## W3Nb2 in No. 139, neutral point defect V_W (next to 8 W), 25-atom supercell, W-rich conditions
PBEsol results
defect formation energy: 4.71 eV

## ordered Cd0.5Zn0.5S in No. 6, neutral point defect V_Cd (site 3 of 3), 24 atoms per supercell
PBE results
remark: doubtful: the moment doesn't fit the electron count, so bands are partly filled on this k-mesh
net spin moment of the cell: 1.083 μB
largest spin moment on one atom: 0.151 μB

## L21 SnCo2Ti(110) slab, 4.2 Å slab
LDA results
remark: doubtful: it includes the strain energy of another functional's geometry
surface energy: 1.84 J/m2

## Sn4PbSe5 in No. 139
MACE-MPA-0 (machine-learned potential) results
remark: without LO-TO splitting
top optical phonon: 153 cm-1

## AlN(110) slab in No. 216, 4.6 Å slab
r2SCAN results
electron affinity: 3.29 eV
measured: AlN (wurtzite, P63mc): electron affinity = 1.9 eV (298 K)

## GeAsSe, In substituting for Ge (site 2 of 2) in a sheet, 1 in 8
r2SCAN+D3(BJ) results
electron affinity: 5.74 eV

## CsCl-type KCl(110) slab, 13.6 Å slab
PBEsol results
ionization energy: 5.58 eV
measured: KCl (Fm-3m): ionisation energy = 8.6 eV (slow-electron absorption)

## Sr3Ta2NbO9 in P-3m1
PBEsol results
energy of formation: -2.95 eV/atom

## Sn3ZnO4 in I4mm, sheet, 1 layer
PBEsol+D3 results
remark: doubtful
electron affinity: 2.51 eV

## rhombohedral NbKO3, point defect Sr_K, substitution level 1/7
PBE results
remark: doubtful: it includes the strain energy of another functional's geometry
substitution energy: -2.15 eV

## CoNaCs2F6 in No. 166
PBEsol results
volume: 16.8 Å³/atom

## Zn2SiGeN4 in No. 7
LDA results
density: 5.664 g/cm³
mean distance to the nearest neighbour: 1.820 Å
lattice constant a: 5.072 Å
lattice constant b: 5.304 Å
lattice constant c: 8.053 Å
β of the conventional cell: 128.9 °

## Mg5S3Se2 in R3m, (11-20) surface, 6.2 Å film
rSCAN results
remark: doubtful: it includes the strain energy of another functional's geometry
surface energy: 0.60 J/m2

## BiSbSeTe2, sheet
PBEsol results
calculated widest gap near the Fermi level: 0.661 eV
calculated gap between filled and empty levels: 0.661 eV

## LiZn in Pm-3m, (110) surface, 12.9 Å film
PET-OMat-S (machine-learned potential) results
surface energy: 0.58 J/m2

## Al2CuNi(110) slab in No. 123, 8.3 Å slab
LDA results
work function: 4.86 eV